First-principles data

| crystal | symmetry | system | method | remark | result | experiment |
|---|---|---|---|---|---|---|
| Fr4CdP2 | R-3m | - | GGA-PBEsol | doubtful: the gap is so narrow that the bands may be inverted | harmonic average of the effective mass of holes over crystal directions 0.901 m_e | - |
| MnFe3N4 | No. 42 | - | r2SCAN meta-GGA | - | cell parameter a 5.955 Å; b-axis lattice constant 5.955 Å; length of lattice vector c 8.451 Å; mass per unit volume 6.174 g/cc; mean nearest-neighbor separation 1.818 Å | - |
| Sb4SSe3Te2 | No. 160 | (0001)-plane biaxial strain: -1% | r2SCAN+D3(BJ) | - | calculated E_gap 0.48 eV | - |
| InTaO4 | No. 63 | (001)-plane biaxial strain: -2.4% | TPSS | - | harmonic average of the effective mass of holes over crystal directions 1.487 m_e; strain energy Es 9.133 meV per atom; average in-plane stress (σxx + σyy)/2 (tensile > 0) -3.632 GPa | - |
| ZrTiFe7 | No. 8 | - | MACE-MPA-0 (machine-learned potential) | - | Hill-averaged shear modulus GH 60.61 GPa; polycrystalline Young's modulus (Hill) 161.0 GPa; Hill-averaged Poisson ratio 0.328; longitudinal acoustic velocity (polycrystalline average) 5.678 km s⁻¹; transverse sound velocity vt of the polycrystalline aggregate 2.872 km s⁻¹; Debye temperature derived from elastic moduli 404.5 K | - |
| monoclinic ZrO2 | P21/c | - | GGA-PBEsol | - | calculated E_gap 3.57 eV | band gap = 5.5 eV |
| MoCr7 | No. 139 | under 6 GPa pressure | GGA-PBEsol | - | mean atomic volume 11.5 Å³/atom | - |
| Cr2Fe5Pd3 | No. 10 | applied [001]–[010] shear of +1.12% | r2SCAN meta-GGA | - | tangential stress 0.805 GPa | - |